crystal	space group	case	theory	remark	result	lab value
CuSO4	P21/m	ultrathin sheet, 3 layers	r2SCAN+D4	not the ground state	magnetic moment 0.2 μB/atom	-
ZrPd2Cu	Pmmn	Ti_Zr defect, 1 in 8	r2SCAN+SOC	doubtful: it includes the strain energy of another functional's geometry	substitution energy 0.5 eV	-
Ca2Ag4Al5	Fmmm	-	DFT-PBEsol	-	density of states within about 0.4 eV of the Fermi level 0.315 states/eV per atom	-
Ba2In3Bi2(100)	C2/m	5.8 Å film	optB88-vdW	doubtful: the k-mesh, or the interpolation on it, may be too coarse	work function 3.3 eV	-
Sc5Sb4Se	Immm	(001) surface, 10.1 Å film	PET-OMat-S (machine-learned potential)	-	surface energy 1.0 J/m2	-
15R-SiC	R3m	Pt_Si defect (site 4 of 5), 1 in 35	HSE12s	-	computed widest gap near the Fermi level 0.927 eV; computed gap between filled and empty levels 0.613 eV; net spin moment of the cell 2 μB; largest spin moment on one atom 0.659 μB	undoped SiC (15R, R3m): band gap = 3.0 eV (indirect)
L12 CrPt3	-	Cu_Cr defect, 1 in 8	DFT-r2SCAN	-	lattice constant a 3.890 Å; mean distance from the doped site to its 12 nearest neighbours 2.757 Å; change in volume per atom -0.278 %	-
A15 Mo3Pt	Pm-3n	Cu substituting for Pt, 1 in 8	DFT-r2SCAN	-	substitution energy 0.9 eV	-
YWN3	Pm	C_N defect (site 2 of 3), 1 in 21	DFT-HSE06	doubtful: it includes the strain energy of another functional's geometry	substitution energy 3.8 eV	-
SrPd2Ge2	I4/mmm	-	DFT-PBEsol	-	volume 19 Å³/atom	-
4H-SnS2	P63mc	-	DD-r2SCANH	-	computed widest gap near the Fermi level 2.475 eV; computed gap between filled and empty levels 2.475 eV	band gap = 2.22 eV (4-layer polytype, optical absorption)
zincblende CdS	F-43m	vanadium at the Cd position, 1 in 16	DFT-r2SCAN	doubtful: the k-mesh, or the interpolation on it, may be too coarse	net spin moment of the cell 2.927 μB	-
Pd5In2Ge(100)	Pbam	14.0 Å film	DFT-PBEsol	-	surface energy 1.2 J/m2	-
ScTiIrNi	F-43m	(110) surface, 6.6 Å film	HISS+SOC	-	computed band gap 0.0 eV	-
Sc3AgIn2	P4/mmm	neutral N interstitial, 24-atom cell, from the pure elements	SevenNet-0 (machine-learned potential)	-	formation energy -2.1 eV	-
BaIr2In5(010)	Immm	11.8 Å film	DFT-HSE06	-	density of states within about 0.2 eV of the Fermi level 0.450 states/eV per atom	-
Be2Zn3Se5(11-20)	R3m	5.8 Å film	DFT-HSE06	-	computed band gap 2.9 eV	-
BaFeO6I	P312	-	DFT-PBEsol	not the ground state	magnetic moment 0.6 μB/atom	-
Sr2Pd2Bi3(100)	C2/m	15.9 Å film	DFT-r2SCAN	-	density of states within about 0.2 eV of the Fermi level 0.334 states/eV per atom	-
CdZn2S2Te(11-20)	P3m1	6.1 Å film	DFT-HSE06	-	mean distance to the nearest neighbour 2.384 Å; distance between the film's outermost nuclei 4.749 Å; shortest distance between two atoms 2.266 Å	-
YZnGa2	P4/mmm	neutral V_Y defect, 32-atom cell, from the pure elements	r2SCAN+rVV10	-	formation energy 3.4 eV	-
Sc3Hf3MnTe2	P-62m	-	rVV10	-	density of states within about 0.4 eV of the Fermi level 0.996 states/eV per atom; spin polarisation near the Fermi level -0.11 %; largest spin moment on one atom 1.015 μB; orbital moment of the most magnetic element -0.023 μB	-
YMn6Ge6	P6/mmm	(10-11) surface, 3.9 Å film	DFT-r2SCAN	-	work function 4.5 eV	-
MgPtPd4(010)	Cmmm	5.8 Å film	DFT-r2SCAN	-	mean distance to the nearest neighbour 2.727 Å; distance between the film's outermost nuclei 3.790 Å; shortest distance between two atoms 2.726 Å	-
Sc2Pt2Ga	Immm	(100) surface, 8.5 Å film	DFT-r2SCAN	-	work function 4.2 eV	-
TaWRu6	P4/mmm	neutral W_Ru defect (next to 8 Ru, 2 Ta and 2 W), 32-atom cell, from the pure elements	DFT-HSE06	doubtful: it includes the strain energy of another functional's geometry	formation energy 0.7 eV	-
Be3Zn3SeTe5	P3m1	B substituting for Be (site 1 of 3), 1 in 9	DFT-PBEsol	doubtful	net spin moment of the cell 0.250 μB; largest spin moment on one atom 0.049 μB	-
Nb3Cr3C	Fd-3m	Mo_Nb defect, 1 in 12	BEEF-vdW	doubtful: it includes the strain energy of another functional's geometry	substitution energy 0.5 eV	-
In2Al2GaP4As	Imm2	-	DFT-HSE06	-	computed band gap 2.0 eV	-
Sc2Co3Al	-	(10-10) film, about 9 Å thick (on the ordered crystal's own axes), with Ni for the outermost Co	DFT-PBEsol	-	work function 3.6 eV	-
Mn2Fe2Pd3Ni	F222	-	BEEF-vdW	-	density of states within about 0.4 eV of the Fermi level 0.950 states/eV per atom; spin polarisation near the Fermi level -54.16 %; largest spin moment on one atom 3.588 μB	-
Mg4PdAg2Si	C2/m	-	DFT-PBEsol	-	volume 17 Å³/atom	-